Task: estimate the r2SCAN result for Sc5Pt26Te10 in I4.
Answer: net magnetization 0.00 μ_B/atom

Task: estimate the r2SCAN+rVV10 result for AlGa₄N₅ in #82.
Answer: mass density 5.62 g/cm³, energy relative to competing phases 10 meV atom⁻¹ and cohesive energy Ec 4.88 eV/atom

Task: estimate the r2SCAN+rVV10 result for LuBiAsCl3 in P-3.
Answer: net magnetization 0.00 μ_B/atom

Task: estimate the r2SCAN result for the (11-2) surface of beta-Ga2O3 in C2/m.
Answer: surface energy σ 1.15 J m⁻²

Task: estimate the r2SCAN result for Ge₄Mn₃Pd₂ in #6.
Answer: net magnetization 0.00 μ_B/atom

Q: What does PBEsol give for OsRu in #51?
A: The volume per atom is 13.6 A^3/atom.

Q: What does r2SCAN give for O₁₃Pb₄Ru₄ in #216?
A: The net magnetization is 0.00 μ_B/atom.

Q: What does r2SCAN give for MgTa2O6 in Pbcn?
A: The computed smallest direct band-gap energy Eg,dir is 4.73 eV.
When MgTa2O6 (P42/mnm) is measured, the optical gap is 4.28 eV (at an unstated temperature, from the absorption edge in transmission, on a single crystal).

Task: estimate the rev-vdW-DF2 result for 4Hc-Se₂Ta(0001) surface in #186.
Answer: surface energy σ 0.20 J m⁻²

Task: estimate the HSE06 result for As₂STe₂ in #166.
Answer: HSE06 band gap of the free-standing monolayer 1.39 eV

Q: What does r2SCAN give for Al₃FeTi₂ in #194?
A: The G is 99 GPa and the Young's modulus of elasticity is 235 GPa.

Q: What does PBEsol give for AcBi₂Ni in #129?
A: The mass density is 10.79 g/cm³ and the electronic DOS g(EF) is 0.70 per eV per atom.